crystal, space group, case, measured, functional, remark, work function [eV]
Ge1 Si1 Ti1, #13, "(001) surface plane, t_film = 6.0 Å", -, r2SCAN meta-GGA, -, 4.7
Sb2 Sn1 Te4, -, "neutral Sb-on-Sn antisite defect (Sb_Sn) in a sheet, calculated in a cell of 28 atoms", -, vdW-DF, -, 4.1
Al1 Ni1, -, "(110) film, approx. thickness 12 Å, Pt instead of the outermost Al", -, r2SCAN meta-GGA, -, 5.2
C1 N2 Ta3, #38, "(010) surface plane, t_film = 18.3 Å", -, DFT (PBEsol), -, 4.5
Cr2 Sb1 Te1, #187, "(112̄0) surface plane, t_film = 4.0 Å", -, DFT-LDA, -, 4.7
Ni2Cu3, C2/m, "(100) surface, 10.8 Å film", -, DFT-LDA, -, 5.2
Bi3Se4, -, "Cl substituting for Se (3-fold site) in a sheet, 1 in 16", -, DFT-LDA, -, 4.8
Co2Al3, C2/m, "(100) surface, 3.7 Å film", -, DFT (PBE), -, 3.9
Ta1 Te2, #194, "sheet, 5-layer", -, DFT (PBE), -, 5.0
Re1 S1 Te1, #216, "(110) surface plane, t_film = 8.8 Å", -, WC, -, 4.8
Al3Zn, Pm-3m, "(111) surface, 7.0 Å film", -, DFT-LDA, -, 4.3
delafossite CuInO₂, -, "(101̄0) surface plane, t_film = 5.7 Å", -, DFT (PBEsol), -, 5.6
Nb1 S2, -, "Te atom occupying a S lattice site (Te_S) in a sheet, site fraction 1/24", -, PW91, doubtful, 5.1
Nb1 S4 W1, -, sheet, -, SCAN, -, 6.1
Cr1 Nb1 P1, #62, "(001) surface plane, t_film = 3.7 Å", -, PBE+rVV10L, -, 4.2
Se4 Sn1 Ti1, -, "In atom occupying a Sn lattice site (In_Sn) in a sheet, 16.7% In doping", -, DFT-LDA, -, 6.1
Ag1 Ca1, #63, "(100) surface plane, t_film = 6.2 Å", -, r2SCAN+rVV10, -, 3.3
Si2 Ta1, -, "(0001) film, approx. thickness 9 Å, Al instead of the outermost Si", -, revPBE, -, 4.1
Nb, -, "(001) surface plane, t_film = 4.9 Å", "work function 4.02 eV (bcc, single crystal, (001) face)", MS2, -, 3.7
L11 NiCu, -, "(112̄0) surface plane, t_film = 3.7 Å", -, DFT-LDA, -, 4.9
Co1 Fe1 Ni1, #107, "(100) surface plane, t_film = 6.1 Å", -, DFT-LDA, -, 4.3
Nb1 S2 Se2 W1, #8, "sheet, 3-layer", -, PBE+D3(BJ), doubtful, 5.4
1T-TaS₂, -, "sheet, 4-layer", TaS2 (P-3m1): work function 5.2 eV, DFT-LDA, -, 5.4
HfC, -, "(001) film, about 12 Å thick", -, DFT (PBEsol), -, 4.3
Nb1 Ti1, #65, "(100) surface plane, t_film = 4.8 Å", -, DFT (PBEsol), -, 3.6
bct Sn, #139, "(110) surface plane, t_film = 10.0 Å", "Sn (phase not stated): work function 4.42 eV (polycrystal, less well substantiated, contact potential difference)", DFT (PBE), -, 4.1
Co2 Ge2 Y1, #139, "(100) surface plane, t_film = 7.8 Å", -, DFT (PBEsol), -, 4.3
monoclinic Co₃Se₄, -, "(001) surface plane, t_film = 10.7 Å", -, DFT (PBE), -, 5.0
hcp Ge, P63/mmc, "(0001) surface, 7.5 Å film", "Ge (cubic, Fd-3m): work function 4.8 eV (300 K)", r2SCAN meta-GGA, -, 4.4
Au1 Ni2 Sn1, #225, "(110) surface plane, t_film = 4.3 Å", -, DFT (PBEsol), -, 4.8
Hf4AuZn, C2/m, "(100) surface, 17.0 Å film", -, DFT (PBEsol), -, 4.1
P1 Te2 Ti1 Zr1, -, sheet, -, DFT (PBE), -, 5.0